Simulation summary

DFT (r2SCAN) run on cubic zirconia [Fm-3m, cubic], pressurized to 8 GPa finished: calculated band gap = 3.96 eV [expt.: ZrO2 (cubic fluorite, Fm-3m) at ambient pressure: band gap 5.8 eV (indirect)]
PBE+D3(BJ) run on SbGaSe2Te [Cm], +3.6% uniaxial strain along [001], other dimensions held finished: calculated band gap = 0.00 eV
DFT (PBEsol) run on As2Ga3P [Cm, monoclinic], ordered, space group Cm, 50% unlike pairs finished: calculated band gap = 0.82 eV
DFT (PBE) run on Hf3S4Se4Zr [P3m1, trigonal], ε_biax = +2.4% in the (0001) plane, all other strains zero finished: calculated band gap = 0.76 eV
DFT (PBEsol) run on MoCrO6 [Amm2], -1.5% biaxial strain in the (001) plane finished: calculated band gap = 1.55 eV
DFT (PBEsol) run on K2OSe [P6_3mc, hexagonal] finished: calculated band gap = 0.88 eV
GW (G₀W₀@PBE) run on As2HfS6Tl2 [P-3, trigonal] finished: calculated band gap = 2.53 eV
HSE06@PBE run on GeN4Si2 [P2_1/m, monoclinic], -0.8% (001) biaxial strain finished: calculated band gap = 5.09 eV
DFT (r2SCAN) run on ordered Ge0.5Si0.5O2 [P-6m2, hexagonal] finished: calculated band gap = 4.68 eV
rSCAN run on arsenic trioxide (As2O3), ultrathin sheet finished: calculated band gap = 4.58 eV
LAK run on AlGaNSb [P3m1, trigonal] finished: calculated band gap = 0.00 eV
hybrid DFT (HSE06) run on HfSF2 [P4/mmm] finished: calculated band gap = 2.53 eV
optB88-vdW run on tungsten dioxide (WO2) [P6_3/mmc, hexagonal] finished: calculated band gap = 1.00 eV
DFT (r2SCAN) run on CaF2-type nickel disilicide, -2% axial strain in the [001] direction finished: calculated band gap = 0.00 eV
HSE06@PBE run on GaBO2Se [Cc], on the lattice of GaBO2Te finished: calculated band gap = 1.60 eV
LAK run on bismuth telluride (Bi2Te3) [C2/c, monoclinic] (remark: doubtful: it relaxed to a cell whose proportions differ from the given one's by over 8%) finished: calculated band gap = 1.01 eV [expt.: Bi2Te3 (R-3m): band gap 0.13 eV (298 K)]
HSE06@PBE run on ZnAl2O4 spinel [Fd-3m] finished: calculated band gap = 5.68 eV
hybrid DFT (HSE06) run on C3Si [P-4m2, tetragonal], -1% (001) biaxial strain finished: calculated band gap = 2.06 eV
HSEsol run on Fe3SO6 [R3], at 10 GPa finished: calculated band gap = 0.00 eV
DFT (r2SCAN) run on MgNi4S6 [R-3, rhombohedral], -1.5% axial strain in the [0001] direction finished: calculated band gap = 0.00 eV
DFT (PBEsol) run on niobium pentoxide (Nb2O5) [P2/m, monoclinic] finished: calculated band gap = 1.68 eV [expt.: band gap 3.1 eV (monoclinic, powder, diffuse reflectance spectroscopy)]
DFT (PBEsol) run on TiHf2NbO8 [P2], -1.5% uniaxial strain along [010] finished: calculated band gap = 0.00 eV
vdW-DF-cx run on CrTaTe4 [P2/m, monoclinic], in the ferromagnetic phase finished: calculated band gap = 0.00 eV
DFT (LDA) run on AgLiSe [P4/nmm, tetragonal] finished: calculated band gap = 0.00 eV